Formula	Space group	Method	Remark	Enthalpy of formation [eV/atom]	expt.
Tb4CoP	P4/mcc	PBE	-	-0.48	-
ordered Na0.8Li0.2F	R-3m	SevenNet-0 (machine-learned potential)	-	-2.73	-
Fe5NiTe6	P-3m1	LDA	doubtful: it relaxed to a cell whose proportions differ from the given one's by over 8%	-0.09	-
Ba2LaVO6	I4/m	LAK	doubtful: it includes the strain energy of another functional's geometry	-3.14	-
15R-ZnS	R3m	SevenNet-l3i5 (machine-learned potential)	-	-0.82	ZnS (F-43m): formation enthalpy -206.1 kJ/mol, or -1.068 eV/atom
NdRuO3	Pm-3m	PBE	-	-1.89	-
Ti3Ta5C4	P3m1	PBE	-	-0.55	-
Mg3CoSi2O8	Pmc2_1	PBEsol	-	-2.56	-
LaScAl2O6	I-42m	SCAN	doubtful: it includes the strain energy of another functional's geometry	-3.59	-
ordered CdSe0.8Te0.2	I-4m2	revPBE+D3(BJ)	-	-0.46	-
ZrSeTe	P6_3mc	optB88-vdW	-	-1.11	-
Cu2AlSe2	I4/mmm	PET-OMat-S (machine-learned potential)	-	-0.04	-
Ni2Pd	P-6m2	SevenNet-l3i5 (machine-learned potential)	-	0.07	-
CuS	P6_3mc	SevenNet-l3i5 (machine-learned potential)	-	-0.19	CuS (P63/mmc): formation enthalpy -53.1 kJ/mol, or -0.275 eV/atom (298 K)
Ge3TiO8	P-43m	PBEsol	-	-1.67	-
MgSnO2	P3m1	PBEsol	-	-1.81	-
DyFe3B4O12	R32	PBE+U	-	-2.59	-
B4PAs2Sb	Pmm2	PBE+D4	doubtful: it includes the strain energy of another functional's geometry	0.01	-
Tl3Cu5O4	Cm	MACE-MPA-0 (machine-learned potential)	-	-0.52	-
MgZr11Si8	P4/m	PBE	-	-0.85	-
Al3B5N8	P3m1	PET-OMAD-S (machine-learned potential)	doubtful: it includes the strain energy of another functional's geometry	-0.62	-
GdPt4Ge12	Im-3	PBE+U	-	-0.35	-
Hf2CSe2	I4/mmm	r2SCAN+D3(BJ)	-	-0.95	-
Zr2Fe	I4/mcm	PBEsol	-	-0.17	-